## hP12-WB2, -1.6% (10-10) biaxial strain
r²SCAN results
volume: 9 Å³ per atom
observed: unstrained WB2 (P63/mmc): volume 8.91 Å³/atom (diffraction)

## Sm4Ni9Ge2Si3 (R-3m)
PBE results
lattice constant a: 5.292 Å
lattice constant c: 34.09 Å

## SnCuO2 (P4mm)
PBEsol results
density of states within about 0.2 eV of the Fermi level: 0.486 states/eV per atom
mean Fermi velocity: 3.038 10⁵ m/s

## Pt3PdSi4 (No. 6), uniaxial [100] strain of +1%
SevenNet-0 (machine-learned potential) results
volume: 15 Å³ per atom

## Bi2Te2Se, sheet, +2.4% biaxial strain in its plane
PBEsol results
mean electron effective mass: 0.08 electron masses

## Co (Fm-3m)
PBE results
density of states within about 0.2 eV of the Fermi level: 1.174 states/eV per atom
mean Fermi velocity: 3.743 10⁵ m/s
spin polarisation near the Fermi level: -73.58 %
shear modulus (Hill average): 103.1 GPa
Young's modulus (Hill average): 266.1 GPa
elastic constant C11: 295.1 GPa
observed: Young's modulus 199.7 GPa (β (fcc), 298 K), C11 225 GPa (298 K); Co (P63/mmc): shear modulus 77.47 GPa (polycrystal, averaged literature data, extrapolated to 0 K with empirical linear temperature law)

## CoPt2NiSi4 (No. 6)
PBEsol results
remark: doubtful: it includes the strain energy of another functional's geometry
formation energy: -0.7 eV per atom

## Li2VNbO6 (No. 225)
r²SCAN results
calculated band gap: 0.9 eV

## ScNbP2 (No. 26)
r²SCAN results
density: 5.167 g/cm³
mean distance to the nearest neighbour: 2.547 Å
lattice constant a: 4.240 Å
lattice constant b: 4.857 Å
lattice constant c: 6.236 Å
mean distance from the P site to its 2 nearest neighbours: 2.587 Å

## LiNbO3-type LiTaO3, +1.2% (0001) biaxial strain
SevenNet-l3i5+D3(BJ) (machine-learned potential) results
volume: 11 Å³ per atom
observed: unstrained LiTaO3 (R3c): volume 10.57 Å³/atom (293 K, diffraction)

## HfGe2NbO8 (No. 21), ε = +2.4% along [010], all other strain components zero
PBE results
mean distance to the nearest neighbour: 1.991 Å
shortest distance from O to its first shell of neighbours: 1.966 Å
longest distance from O to its first shell of neighbours: 2.147 Å

## ordered W0.5Mo0.5 (No. 166)
PBE results
density of states within about 0.2 eV of the Fermi level: 0.757 states/eV per atom
mean Fermi velocity: 6.809 10⁵ m/s

## Cu3Ti-type Cu3Sn, (001) plane strained biaxially by +3.6%, remaining dimensions unchanged
PBEsol results
density of states within about 0.2 eV of the Fermi level: 0.271 states/eV per atom
mean in-plane stress, positive in tension: 8.526 GPa

## Co2AlPb2 (No. 164), +1% (0001) biaxial strain
LDA results
remark: doubtful
lattice constant c: 6.465 Å

## Ti3Se5S, two-dimensional structure, +1.5% in-plane biaxial strain
PBE results
calculated band gap: 0.0 eV

## Ti2CN (No. 25), (100) plane strained biaxially by +2.4%, remaining dimensions unchanged
PW91 results
calculated band gap: 0.0 eV

## ReSSe, sheet
PBE results
remark: doubtful
net magnetic moment: 0.2 μB per atom

## Ti4CN3 (No. 221), 2.5 GPa
PBEsol results
lattice constant a: 4.213 Å
density: 5.452 g/cm³
mean distance to the nearest neighbour: 2.106 Å
shortest distance from C to its first shell of neighbours: 2.106 Å
longest distance from C to its first shell of neighbours: 2.106 Å
change in volume: -0.829 %

## Ru2CoSn (No. 131)
PBEsol results
volume: 14 Å³ per atom

## cubic double perovskite Cs2NaBiF6
LDA results
shear modulus (Hill average): 22.99 GPa
Young's modulus (Hill average): 59.42 GPa
elastic constant C11: 94.03 GPa
elastic constant C12: 24.53 GPa
elastic constant C44: 17.33 GPa

## Ca2Br3Cl (Pm)
r²SCAN results
calculated smallest direct gap: 5.134 eV

## Sn3PtTe8 (No. 164)
rVV10 results
volume: 31 Å³ per atom

## Ga3AlPAs3 (No. 38), uniaxial [010] strain of +1.6%
GLLB-SC results
calculated smallest direct gap: 1.259 eV

## Ru
RPBE results
density of states within about 0.2 eV of the Fermi level: 0.841 states/eV per atom
mean Fermi velocity: 6.626 10⁵ m/s